Calculated properties

- MnFe₂ (space group Fmmm), biaxially strained by -4.5% in the (001) plane: r²SCAN D(E) averaged from about 0.2 eV below to about 0.2 eV above EF 0.886 states/eV per atom, ⟨vF⟩ 3.488 10⁵ m/s, spin polarization ratio near the Fermi energy 50.33 %, largest on-site spin moment 2.313 μB
- α-PbO2-type titania, +1% uniaxial deformation along [001]: MACE-MPA-0 (machine-learned potential) strain energy Es 0.807 meV/atom, uniaxial stress σ (positive in tension) 2.435 GPa
- NiCu₂Sn (space group Pmmn): PET-OMat-S (machine-learned potential) polycrystalline shear modulus in the Voigt-Reuss-Hill approximation 40.24 GPa, E_Hill 109.1 GPa, ν (Hill average) 0.356, longitudinal acoustic velocity (polycrystalline average) 4.431 km/s, isotropic aggregate VS 2.097 km/s, θD from the mean sound velocity 292.8 K
- AuInCl₄ (space group C2/m): PBEsol+D3(BJ) (remark: doubtful: it includes the strain energy of another functional's geometry) enthalpy of formation -0.74 eV per atom
- lithium calcium hexafluoroaluminate (LiCAF), biaxially strained by -1.5% in the (0001) plane: HSE06@PBE calculated Eg (direct) 10.29 eV; vs experiment: unstrained LiCaAlF6 (P-31c): optical gap = 11.07 eV (VUV absorption edge at 112 nm)
- MgAg₂Al (space group Fm3̄m): GGA-PBEsol D(E) averaged from about 0.2 eV below to about 0.2 eV above EF 0.216 states/eV per atom, ⟨vF⟩ 12.94 10⁵ m/s
- Na2NbSbO6 (space group R-3), R-3 order with 100% unlike pairs: MACE-MPA-0 (machine-learned potential) enthalpy of formation -2.15 eV per atom
- InGaNAs (space group P3m1): SevenNet-0 (machine-learned potential) polycrystalline shear modulus in the Voigt-Reuss-Hill approximation 23.46 GPa, E_Hill 62.82 GPa, elastic constant C11 100.7 GPa, elastic constant C12 52.24 GPa, elastic constant C13 44.32 GPa, elastic constant C33 102.1 GPa
- SrCaO₂ (space group R3̄m), -2.4% uniaxial deformation along [0001]: r²SCAN electron effective mass 0.54 mₑ
- Y₄Cr₃O₁₂ (space group R3̄): PBE+U largest on-site spin moment 2.100 μB
- MnCr2O4 (space group I41md): r²SCAN (remark: doubtful: it includes the strain energy of another functional's geometry) enthalpy of formation -2.36 eV per atom
- Ba₂CaNi₃O₆ (space group Fmmm): r²SCAN largest on-site spin moment 1.320 μB
- TlHg₃O₂ (space group Pmma): SevenNet-0 (machine-learned potential) (remark: doubtful: it includes the strain energy of another functional's geometry) enthalpy of formation -0.08 eV per atom
- Sb₄NBr (space group P3m1): SevenNet-0 (machine-learned potential) (remark: doubtful: it includes the strain energy of another functional's geometry) enthalpy of formation 0.21 eV per atom
- WMoN₂Br₂ (space group P6̄m2), at p = 20 GPa: PBE+D3(BJ) change in cell volume -12.32 %
- Ti₂NbVO₈ (space group Cm): PET-OMat-S+D3(BJ) (machine-learned potential) bulk modulus 168 GPa
- Mo₃Ag (space group Pm3̄m): PET-OMat-S (machine-learned potential) polycrystalline shear modulus in the Voigt-Reuss-Hill approximation 82.81 GPa, E_Hill 218.8 GPa, elastic constant C11 250.7 GPa, elastic constant C12 179.9 GPa, elastic constant C44 144.5 GPa, ν (Hill average) 0.321
- LiBaP (space group P6̄2m): r2SCAN+rVV10 (remark: doubtful: it includes the strain energy of another functional's geometry) enthalpy of formation -1.00 eV per atom
- zinc-blende CdSe (space group F-43m): GGA-PBEsol calculated Eg (direct) 0.433 eV; vs experiment: band gap = 1.7 eV (zincblende, 300 K)
- Ti₅Te₄ (space group I4/m), at p = 8 GPa: GGA-PBE D(E) averaged from about 0.2 eV below to about 0.2 eV above EF 0.672 states/eV per atom
- wurtzite gallium(III) arsenide (space group P6₃mc), -0.75% uniaxial deformation along [0001]: GGA-PBEsol (remark: without LO-TO splitting) highest optical phonon frequency at Γ 270 cm^-1; vs experiment: GaAs (P63mc): highest zone-centre phonon = 267 cm⁻¹ (nanostructure, Raman scattering at room temperature)
- Mn₃Fe₃GaSi (space group R3m), +0.5% uniaxial deformation along [0001]: GGA-PBE (remark: doubtful) magnetization M 0.51 μ_B/atom
- RuTi (space group Pm3̄m), in the unit cell of RuAl: GGA-PBE D(E) averaged from about 0.2 eV below to about 0.2 eV above EF 0.252 states/eV per atom, ⟨vF⟩ 7.613 10⁵ m/s
- wurtzite SiGe (space group P63mc), +2.4% biaxial strain in the (10-10) plane, other dimensions held: Tersoff (force field) softest optical mode frequency at q = 0 (negative if unstable) 126.3 cm^-1